Calculated properties

Crystal; Symmetry; System; experiment; Functional; Result
TiRuSi; Pnma; -; -; r2SCAN; "unit cell dimension a 6.126 angstrom; lattice parameter b 3.977 angstrom; length of lattice vector c 7.120 angstrom; D_calc 6.779 g/cm3; average distance from each atom to its closest neighbor 2.486 angstrom"
TaMoCo5Pt; Amm2; -; -; PBEsol; "unit cell dimension a 4.137 angstrom; lattice parameter b 5.254 angstrom; length of lattice vector c 8.865 angstrom; D_calc 13.21 g/cm3; average distance from each atom to its closest neighbor 2.490 angstrom"
Zr2AgNi3In2; P-4m2; -3% uniaxial strain along [001]; -; r2SCAN; "unit cell dimension a 4.545 angstrom; length of lattice vector c 6.315 angstrom; D_calc 8.862 g/cm3; average distance from each atom to its closest neighbor 2.733 angstrom; minimum first-shell coordination distance d_min of Ni 2.699 angstrom; longest Ni bond length in the first coordination shell 3.214 angstrom"
δ-TaN; Fm-3m; under an applied pressure of 2.5 GPa; "TaN (Fm-3m) at ambient pressure: a = 4.33 Å (powder); TaN (δ, fcc, Fm-3m) at ambient pressure: density = 15.6 g/cm³"; r2SCAN; "unit cell dimension a 4.386 angstrom; D_calc 15.35 g/cm3; average distance from each atom to its closest neighbor 2.193 angstrom; minimum first-shell coordination distance d_min of N 2.193 angstrom; longest N bond length in the first coordination shell 2.193 angstrom; dilatation ΔV/V -0.699 %"
BaGaP2O8; C2/m; -; -; r2SCAN; "unit cell dimension a 8.104 angstrom; lattice parameter b 5.171 angstrom; length of lattice vector c 7.771 angstrom; D_calc 4.060 g/cm3; average distance from each atom to its closest neighbor 1.666 angstrom; cell angle beta (conventional cell) 94.34 degrees"
K2CaBr4; I4/mmm; -; -; HSE06; "unit cell dimension a 5.658 angstrom; length of lattice vector c 16.81 angstrom; D_calc 2.702 g/cm3; average distance from each atom to its closest neighbor 2.941 angstrom"
EuZnIn; Imm2; (001) plane strained biaxially by +0.8%; -; PBEsol; "unit cell dimension a 4.779 angstrom; lattice parameter b 7.558 angstrom; length of lattice vector c 7.983 angstrom; D_calc 7.651 g/cm3; average distance from each atom to its closest neighbor 2.909 angstrom; minimum first-shell coordination distance d_min of In 2.741 angstrom"
ScRuZn5; P4/mmm; -1.2% biaxial strain in the (001) plane; -; r2SCAN; "unit cell dimension a 4.287 angstrom; length of lattice vector c 6.273 angstrom; D_calc 6.812 g/cm3; average distance from each atom to its closest neighbor 2.599 angstrom; minimum first-shell coordination distance d_min of Sc 2.818 angstrom; longest Sc bond length in the first coordination shell 3.136 angstrom"
U3As4; I-43d; -; a = 8.507 Å (Th3P4 type); PBEsol; "unit cell dimension a 8.365 angstrom; D_calc 11.50 g/cm3; average distance from each atom to its closest neighbor 2.861 angstrom"
Ta7Mo; P4/mmm; -; -; r2SCAN; "unit cell dimension a 4.642 angstrom; length of lattice vector c 6.584 angstrom; D_calc 15.95 g/cm3; average distance from each atom to its closest neighbor 2.834 angstrom; minimum first-shell coordination distance d_min of Ta 2.823 angstrom; longest Ta bond length in the first coordination shell 3.369 angstrom"
TiTaRe2Mo2; Imm2; at 10 GPa; -; r2SCAN; "unit cell dimension a 5.094 angstrom; lattice parameter b 5.184 angstrom; length of lattice vector c 7.256 angstrom; D_calc 13.75 g/cm3; average distance from each atom to its closest neighbor 2.702 angstrom; minimum first-shell coordination distance d_min of Mo 2.547 angstrom"
RbFeI3; P63/mmc; parallel spins; -; PBEsol; "unit cell dimension a 7.938 angstrom; length of lattice vector c 6.478 angstrom; D_calc 4.904 g/cm3; average distance from each atom to its closest neighbor 3.016 angstrom"
La2CuAu3Sn4; P-4m2; (110) plane strained biaxially by -1.6%; -; r2SCAN; "unit cell dimension a 4.598 angstrom; length of lattice vector c 11.12 angstrom; D_calc 9.941 g/cm3; average distance from each atom to its closest neighbor 2.828 angstrom; minimum first-shell coordination distance d_min of Sn 2.631 angstrom; longest Sn bond length in the first coordination shell 2.779 angstrom"
Pu2SOF2; P-4m2; P-4m2 atomic arrangement with 33% mixed pairs; -; PBEsol; "unit cell dimension a 4.172 angstrom; length of lattice vector c 5.844 angstrom; D_calc 9.374 g/cm3; average distance from each atom to its closest neighbor 2.535 angstrom"
CsSrCO3F; P-6m2; -; -; HSE06; "unit cell dimension a 5.397 angstrom; length of lattice vector c 4.955 angstrom; D_calc 3.980 g/cm3; average distance from each atom to its closest neighbor 1.883 angstrom; minimum first-shell coordination distance d_min of Sr 2.478 angstrom; longest Sr bond length in the first coordination shell 2.712 angstrom"
TiPtS3Te; P3m1; -; -; r2SCAN+rVV10; "unit cell dimension a 3.607 angstrom; length of lattice vector c 11.30 angstrom; D_calc 6.084 g/cm3; average distance from each atom to its closest neighbor 2.480 angstrom"
AuSi4Sb2; C2/m; -2% biaxial strain in the (001) plane; -; r2SCAN; "unit cell dimension a 13.56 angstrom; lattice parameter b 3.725 angstrom; length of lattice vector c 6.362 angstrom; D_calc 6.201 g/cm3; average distance from each atom to its closest neighbor 2.487 angstrom; minimum first-shell coordination distance d_min of Sb 2.589 angstrom"
Ga4NP2As; P3m1; -; -; r2SCAN; "unit cell dimension a 3.736 angstrom; length of lattice vector c 24.58 angstrom; D_calc 4.804 g/cm3; average distance from each atom to its closest neighbor 2.225 angstrom"
C4S6; P21/c; -; a = 5.805 Å (293 K, X-ray diffraction, on the paper's own axes); HSE06+D3; "unit cell dimension a 5.967 angstrom; lattice parameter b 6.715 angstrom; length of lattice vector c 10.75 angstrom; D_calc 1.936 g/cm3; average distance from each atom to its closest neighbor 1.615 angstrom; cell angle beta (conventional cell) 106.8 degrees"
PbCdSnTe3; P3m1; (0001) plane strained biaxially by +1.2%; -; r2SCAN; "unit cell dimension a 4.539 angstrom; length of lattice vector c 10.78 angstrom; D_calc 7.088 g/cm3; average distance from each atom to its closest neighbor 3.145 angstrom; minimum first-shell coordination distance d_min of Pb 3.242 angstrom; longest Pb bond length in the first coordination shell 3.278 angstrom"
HfTiPd2Ni2Al2; Pmn21; -; -; r2SCAN; "unit cell dimension a 4.340 angstrom; lattice parameter b 8.714 angstrom; length of lattice vector c 6.114 angstrom; D_calc 8.770 g/cm3; average distance from each atom to its closest neighbor 2.597 angstrom; minimum first-shell coordination distance d_min of Al 2.578 angstrom"
Pt2Al; Pnma; (100) plane strained biaxially by +0.5%; -; r2SCAN; "unit cell dimension a 5.387 angstrom; lattice parameter b 4.096 angstrom; length of lattice vector c 7.981 angstrom; D_calc 15.73 g/cm3; average distance from each atom to its closest neighbor 2.549 angstrom; minimum first-shell coordination distance d_min of Al 2.544 angstrom"
SrNiH6; R-3m; -; -; HSE06; "unit cell dimension a 4.700 angstrom; length of lattice vector c 11.80 angstrom; D_calc 3.362 g/cm3; average distance from each atom to its closest neighbor 1.624 angstrom"
W2IrAg; Pmm2; under an applied pressure of 4 GPa; -; r2SCAN; "unit cell dimension a 2.758 angstrom; lattice parameter b 4.490 angstrom; length of lattice vector c 4.921 angstrom; D_calc 18.19 g/cm3; average distance from each atom to its closest neighbor 2.750 angstrom; mean distance between the iridium site and the 12 closest atoms 2.782 angstrom"
TaV2Nb2Si10; I4/mmm; at 5 GPa; -; r2SCAN; "unit cell dimension a 3.180 angstrom; length of lattice vector c 39.89 angstrom; D_calc 6.170 g/cm3; average distance from each atom to its closest neighbor 2.551 angstrom; minimum first-shell coordination distance d_min of V 2.526 angstrom; longest V bond length in the first coordination shell 2.571 angstrom"
NaLaNiCuAs2; P-6m2; -; -; r2SCAN; "unit cell dimension a 4.096 angstrom; length of lattice vector c 16.78 angstrom; D_calc 5.913 g/cm3; average distance from each atom to its closest neighbor 2.602 angstrom; minimum first-shell coordination distance d_min of La 3.041 angstrom; longest La bond length in the first coordination shell 3.272 angstrom"
Mg3Cd2ZnS6; P3m1; -; -; PBEsol; "unit cell dimension a 4.012 angstrom; length of lattice vector c 19.57 angstrom; D_calc 3.380 g/cm3; average distance from each atom to its closest neighbor 2.435 angstrom"
C6Cl2N2S4; P21/c; under an applied pressure of 2 GPa; C6Cl2N2S4 (P21/c): a = 3.85, b = 7.958, c = 15.528 Å (293 K, X-ray diffraction, on the paper's own axes); r2SCAN+D3(BJ); "unit cell dimension a 3.621 angstrom; lattice parameter b 7.644 angstrom; length of lattice vector c 15.32 angstrom; D_calc 2.366 g/cm3; average distance from each atom to its closest neighbor 1.488 angstrom; minimum first-shell coordination distance d_min of Cl 1.708 angstrom"
Cd6ZnTe7; R3m; -; -; r2SCAN; "unit cell dimension a 4.593 angstrom; length of lattice vector c 78.99 angstrom; D_calc 5.636 g/cm3; average distance from each atom to its closest neighbor 2.799 angstrom"
alpha-W; -; -; a = 3.16 Å (powder, Debye-Scherrer X-ray diffraction), density = 19.3 g/cm³ (cubic); r2SCAN; "unit cell dimension a 3.173 angstrom; D_calc 19.12 g/cm3; average distance from each atom to its closest neighbor 2.748 angstrom; minimum first-shell coordination distance d_min of W 2.748 angstrom; longest W bond length in the first coordination shell 2.748 angstrom"
Y2S3; Fddd; (001) plane strained biaxially by +2%; unstrained Y2S3 (monoclinic, P21/m): density = 3.87 g/cm³ (theoretical density); r2SCAN; "unit cell dimension a 8.113 angstrom; lattice parameter b 11.32 angstrom; length of lattice vector c 23.33 angstrom; D_calc 3.397 g/cm3; average distance from each atom to its closest neighbor 2.734 angstrom; minimum first-shell coordination distance d_min of Y 2.731 angstrom"
CuZn2GaTe4; I-42m; -; -; r2SCAN; "unit cell dimension a 6.075 angstrom; length of lattice vector c 12.12 angstrom; D_calc 5.753 g/cm3; average distance from each atom to its closest neighbor 2.604 angstrom"